First-principles data

| compound | symmetry | case | functional | remark | result | experiment |
|---|---|---|---|---|---|---|
| ordered CsRbTe0.5Se0.5 | P2_1/m | - | r2SCAN meta-GGA | - | electron effective mass 0.33 m_e | - |
| C4H4N8O2 | P2_1/c | at 4.5 gigapascals | PET-OMAD-S+D3(BJ) (machine-learned potential) | without LO-TO splitting | ω_max(Γ) 3211 1/cm | - |
| Sc2Si4O11 | P-1 | +1.6% uniaxial strain along [100] | rev-vdW-DF2 | - | electron effective mass 1.18 m_e | - |
| Rb2BaCd2S4 | C2/m | in the Cs2BaCd2S4 lattice | v2-sregTM | - | electron effective mass 0.30 m_e | - |
| ScHfAs | P4/nmm | - | DFT (PBEsol) | - | E_f -0.9 eV per atom | - |
| SrHfS3 | R-3 | - | vdW-DF2 | - | orientationally averaged effective hole mass (harmonic average) 0.633 m_e | - |
| C7H6Cl4N2O2 | Cc | - | HSE06+D3 | - | V/N 13 Å³ per atom | volume 13.28 Å³/atom (295 K, diffraction) |
| NbW2Pt2Al4 | C222 | - | PET-OMAD-S (machine-learned potential) | - | V/N 15 Å³ per atom | - |
| AuAsSe | P2_1/m | - | WC | - | calculated band gap 0.0 eV | - |
| Ag4Au4Al | Cm | +2% biaxial strain in (001), no Poisson relaxation | r2SCAN meta-GGA | - | density of states N(E) averaged over approximately E_F ± 0.2 eV 0.276 states/eV per atom; strain-induced change in total energy 10.45 meV/atom; half-trace of the in-plane stress tensor (compression negative) 4.604 GPa | - |
| Pd2CuIn | Fm-3m | - | SevenNet-l3i5 (machine-learned potential) | - | V/N 16 Å³ per atom | - |
| Cu6Si | R-3m | - | HSEsol | - | V/N 12 Å³ per atom | - |
| Sr2SH2 | I4/mmm | - | DFT (PBEsol) | - | bulk modulus B 47 GPa | - |
| Ti5Ga2 | C2/m | - | DFT (PBEsol) | - | E_f -0.3 eV per atom | - |
| ordered Hg0.25Zn0.75S | P3m1 | biaxially strained by +2% in the (0001) plane | r2SCAN meta-GGA | - | lattice parameter a 3.960 Å; unit-cell parameter c 12.72 Å; ρ_calc 5.047 g/cm^3; average distance from each atom to its closest neighbor 2.363 Å; shortest center-to-vertex distance in the S coordination polyhedron 2.321 Å; longest S bond length in the first coordination shell 2.532 Å | - |
| CuAgPtNiAl4 | Pmmm | - | DFT (PBEsol) | - | ρ_calc 8.142 g/cm^3; average distance from each atom to its closest neighbor 2.568 Å; lattice parameter a 2.994 Å; b lattice parameter 5.982 Å; unit-cell parameter c 6.071 Å; ⟨d_NN⟩ (Cu site, 8-fold coordination) 2.529 Å | - |
| ordered In0.5Al3.5NAs3 | Pmm2 | - | PET-OMAD-S (machine-learned potential) | - | frequency of the lowest Γ-point optical mode (negative values denote imaginary frequencies) 22.33 1/cm | - |
| AgPO3 | R-3 | - | DFT-LDA | - | E_f -1.8 eV per atom | - |
| Cd5Zn2S6Se | R3m | -1% [0001] uniaxial strain | r2SCAN meta-GGA | - | V/N 24 Å³ per atom | - |
| BeCdZnSe3 | Imm2 | -2.4% uniaxial strain along [010] | HSE06 hybrid DFT | - | V/N 22 Å³ per atom | - |
| Ru7Ge3Si | P-6m2 | - | r2SCAN+D3(BJ)-ATM | - | density of states N(E) averaged over approximately E_F ± 0.4 eV 0.775 states/eV per atom; degree of spin polarisation around E_F -11.49 %; max. atomic spin moment m_s 1.229 μB | - |
| La3Cu2Cd4 | C2/m | in the La3Cu2Zn4 lattice | r2SCAN meta-GGA | - | density of states N(E) averaged over approximately E_F ± 0.2 eV 0.778 states/eV per atom | - |
| FeV2S6 | C2/m | - | optPBE-vdW | doubtful | density of states N(E) averaged over approximately E_F ± 0.2 eV 0.388 states/eV per atom | - |
| SrCaMn8As4 | P2/m | - | r2SCAN meta-GGA | doubtful: the cells may be in different spin or electronic states, so their differences needn't come from the stated change | net magnetic moment μ 1.8 μ_B/atom | - |
| Cs2ReF6 | P-3m1 | biaxially strained by +1.5% in the (0001) plane | r2SCAN meta-GGA | - | V/N 19 Å³ per atom | - |
| Cu4Ag2PdIn3Sn2 | Pm | +3% uniaxial strain along [001] | DFT (PBEsol) | - | density of states N(E) averaged over approximately E_F ± 0.4 eV 0.358 states/eV per atom; tension-positive uniaxial stress 1.788 GPa | - |
| In2B2P3Sb | R3m | - | LAK | doubtful: it includes the strain energy of another functional's geometry | E_f 0.0 eV per atom | - |
| CaFeNiSi2 | F222 | - | SevenNet-0 (machine-learned potential) | - | isotropic aggregate V_S 3.051 km/s; θ_D from the mean sound velocity 409.6 K | - |
| BaInAlO4 | I4mm | - | vdW-DF-cx | - | V/N 13 Å³ per atom | - |
| NbGe2 | I4/mmm | biaxially strained by -0.75% in the (001) plane | MACE-MPA-0 (machine-learned potential) | - | strain-induced change in total energy 1.671 meV/atom; half-trace of the in-plane stress tensor (compression negative) -2.164 GPa | - |
| ordered PbS0.2Se0.8 | Immm | - | DFT (PBEsol) | - | E_f -0.5 eV per atom | - |
| ordered CuIn0.5Ga0.5O2 | P-6m2 | - | MACE-MPA-0 (machine-learned potential) | - | bulk modulus B 129 GPa | - |